Calculated properties

Compound  Space group  Case  Functional  Remark  Volume [Å³/atom]  measured
tetragonal PbTiO3  -  (001) in-plane biaxial strain of -1%  DFT-LDA  -  12  unstrained PbTiO3 (P4mm): volume = 12.67 Å³/atom (158 K, diffraction)
OI-HfO2  -  (100) in-plane biaxial strain of +1.6%  DFT (PBEsol)  -  12  unstrained HfO2 (Pbca): volume = 11.04 Å³/atom (diffraction)
trigonal intermetallic Ta2CoCuSn2  #156  -  DFT (PBE)  -  17  -
cubic ordered Si0.5Sn0.5  #225  -  PET-MAD-S 1.6 (machine-learned potential)  -  23  -
B2 MgAg  -  under an applied pressure of 4 GPa  DFT (PBE)  -  18  MgAg (Pm-3m) at ambient pressure: volume = 17.64 Å³/atom (diffraction)
P-AuBr  -  +1% [100] uniaxial strain  DFT-LDA  -  25  unstrained AuBr (P42/ncm): volume = 28.02 Å³/atom (diffraction)
hexagonal tungsten molybdenum nitride (WMo2N3)  #187  -  DFT (PBEsol)  -  10  -
Rb2PtS2  Immm  +3% biaxial strain in the (001) plane  PET-OMAD-S (machine-learned potential)  -  27  unstrained Rb2PtS2 (Immm): volume = 26.33 Å³/atom (diffraction)
monoclinic hafnium niobium titanium oxide (HfNbTi2O8)  #8  -  r2SCAN meta-GGA  -  13  -
rhombohedral intermetallic TaMo4  #166  -  DFT (PBE)  -  17  -
YNi4Al8  I4/mmm  -  DFT (PBE)  -  14  -
hexagonal intermetallic CaGa2  #191  -  DFT (PBE)  -  23  -
tetragonal intermetallic ThRu2Ga2  #139  -  MS2  -  18  -
cubic intermetallic TaW2Re  #216  -  PBE+SOC  -  16  -
rhombohedral HfSiC2  #160  -  PET-MAD-S 1.6 (machine-learned potential)  -  13  -
alpha-WP2  -  -  PET-OMat-S (machine-learned potential)  -  15  volume = 14.60 Å³/atom (diffraction)
LuCuNCl  P3m1  -  DFT (PBE)  -  18  -
rhombohedral C3Si5  #160  -  GFN1-xTB (tight binding)  -  14  -
cubic LiTe2O6  #227  -  SevenNet-0 (machine-learned potential)  -  16  -
MgZn  R-3m  -  PET-OMAD-S (machine-learned potential)  -  18  -
tetragonal hafnium tungsten oxide (HfWO5)  #107  -  MACE-MPA-0 (machine-learned potential)  -  20  -
C15 ZrCr2  Fd-3m  -  DFT (PBEsol)  -  15  volume = 15.65 Å³/atom (diffraction)
CuAu-ordered Ga0.5In0.5Sb  -  -  DFT (PBE)  -  34  -
tetragonal Ba2Ti2Fe2As4O  #139  (001) in-plane biaxial strain of +2.4%  DFT (PBE)  doubtful  20  unstrained Ba2Ti2Fe2As4O (I4/mmm): volume = 20.16 Å³/atom (298 K, diffraction)
Mg2Cu  Fddd  +1% uniaxial strain along [010]  DFT (PBEsol)  -  18  unstrained Mg2Cu (Fddd): volume = 18.22 Å³/atom (diffraction)
monoclinic ordered Mg0.4Hg0.2Zn0.4Te  #8  R3m chemical order, 0% hetero-pairs  DFT (PBE)  -  33  -
hexagonal SiC  #194  -  DFT (PBE)  -  9  SiC (R3m): volume = 10.35 Å³/atom (diffraction)
AuIn  P4/mmm  -  DFT (PBE)  -  21  -
Ni  Fm-3m  -1.5% uniaxial strain along [110]  RPBE  -  11  unstrained Ni (Fm-3m): volume = 10.94 Å³/atom (293 K, diffraction)
rhombohedral yttrium scandium aluminum nitride (Y2Sc3Al2N7)  #160  (0001) in-plane biaxial strain of +0.5%  PET-MAD-S 1.6+D3(BJ) (machine-learned potential)  -  11  -
Sr2MnSi3  Pnnm  -  DFT (PBE)  -  23  -
tetragonal Ga2O2Se  #139  -  MACE-MPA-0 (machine-learned potential)  -  14  -